Task: estimate the GGA-PBE result for rhombohedral ordered Ga0.4Al0.6P0.4As0.6 [R3m].
Answer: cell length a 3.991 Å, lattice parameter c 48.91 Å, density 3.744 g/cm³ and avg. NN distance rNN 2.428 Å

As measured, InF3 (R-3c) has a = 5.41, c = 14.377 Å (diffraction).
Q: What does r²SCAN give for rhombohedral InF3 [R-3c]?
A: The cell length a is 5.246 Å.

When MnBaO3 (P63/mmc) is measured, a = 5.7, c = 4.816 Å (295 K, powder X-ray diffraction). When MnBaO3 (β, hexagonal, P63/mmc) is measured, the density is 6.11 g/cm³ (X-ray density).
Q: What does GGA-PBE give for 2H-MnBaO3 [P6_3/mmc] (remark: not the ground state)?
A: The cell length a is 5.753 Å, the lattice parameter c is 4.922 Å, the density is 5.656 g/cm³ and the avg. NN distance rNN is 2.110 Å.

Q: What does GGA-PBEsol give for a nanosheet of PtSn2S2Se4?
A: The cell length a is 3.717 Å, the b lattice parameter is 19.16 Å, the avg. NN distance rNN is 2.525 Å, the thickness excluding van der Waals radii is 3.207 Å, the min. Sn–1NN distance is 2.556 Å and the distance from Sn to its farthest first-shell neighbor is 2.701 Å.

Task: estimate the GGA-PBEsol result for tetragonal FeCoN2 [P-4m2] (+2.4% biaxial strain in the (001) plane).
Answer: cell length a 3.028 Å, lattice parameter c 4.074 Å, density 6.348 g/cm³, avg. NN distance rNN 1.818 Å, min. Fe–1NN distance 1.811 Å and distance from Fe to its farthest first-shell neighbor 1.811 Å

Q: What does GGA-PBE give for rhombohedral ordered In0.4Ga0.6As [R3m]?
A: The cell length a is 4.190 Å, the lattice parameter c is 51.49 Å, the density is 5.175 g/cm³ and the avg. NN distance rNN is 2.535 Å.

Task: estimate the GGA-PBEsol result for trigonal ordered Hg0.5Zn0.5Se [P3m1].
Answer: cell length a 4.140 Å, lattice parameter c 6.870 Å, density 6.904 g/cm³ and avg. NN distance rNN 2.500 Å

Q: What does GGA-PBEsol give for monoclinic CoRu [Pm] (+0.75% biaxial strain in the (001) plane)?
A: The cell length a is 4.473 Å, the b lattice parameter is 2.601 Å, the lattice parameter c is 8.417 Å, the density is 11.04 g/cm³, the avg. NN distance rNN is 2.521 Å and the min. Ru–1NN distance is 2.514 Å.

Q: What does GGA-PBE give for monoclinic ordered TiSi0.625Ge0.375 [Cm]?
A: The cell length a is 9.964 Å, the b lattice parameter is 7.828 Å, the lattice parameter c is 6.667 Å, the density is 4.963 g/cm³, the avg. NN distance rNN is 2.536 Å and the β angle of the conventional unit cell is 107.5 degrees.

Q: What does rev-vdW-DF2 give for trigonal SnPb3I8 [P3m1]?
A: The cell length a is 4.547 Å, the lattice parameter c is 28.13 Å, the density is 5.788 g/cm³ and the avg. NN distance rNN is 3.238 Å.

Q: What does PBE+U give for orthorhombic Co4YBaO7 [Cmc2_1]?
A: The cell length a is 6.393 Å, the b lattice parameter is 11.01 Å and the lattice parameter c is 10.37 Å.

Task: estimate the GGA-PBE result for orthorhombic ordered W0.5Mo0.5 [Cmmm] (+1.6% uniaxial strain along [001]).
Answer: cell length a 3.161 Å, b lattice parameter 4.463 Å, lattice parameter c 4.554 Å, density 14.46 g/cm³, avg. NN distance rNN 2.735 Å and min. Mo–1NN distance 2.735 Å

Task: estimate the r²SCAN result for hexagonal Al3Zr4C6 [P6_3/mmc] (+1% uniaxial strain along [11-20]).
Answer: cell length a 3.351 Å, lattice parameter c 32.98 Å, density 5.331 g/cm³, avg. NN distance rNN 2.168 Å, min. Al–1NN distance 1.939 Å and distance from Al to its farthest first-shell neighbor 2.061 Å

Experiment gives PbBa3O (Pm-3m) a = 5.489 Å (single crystal, 295 K, single-crystal X-ray diffraction).
Q: What does GGA-PBEsol give for inverse perovskite PbBa3O [Pm-3m]?
A: The cell length a is 5.411 Å, the density is 6.658 g/cm³ and the avg. NN distance rNN is 2.930 Å.

Q: What does GGA-PBEsol give for monoclinic Cd3SeTe2 [Cm] (Cm order with 39% unlike pairs)?
A: The cell length a is 14.91 Å, the b lattice parameter is 4.506 Å, the lattice parameter c is 12.67 Å, the density is 5.787 g/cm³, the avg. NN distance rNN is 2.724 Å and the β angle of the conventional unit cell is 115.1 degrees.

Task: estimate the GGA-PBEsol result for orthorhombic SnNiCu2 [Amm2] (-2% biaxial strain in the (001) plane).
Answer: cell length a 4.167 Å, b lattice parameter 5.321 Å, lattice parameter c 9.436 Å, density 9.665 g/cm³, avg. NN distance rNN 2.551 Å and min. Sn–1NN distance 2.605 Å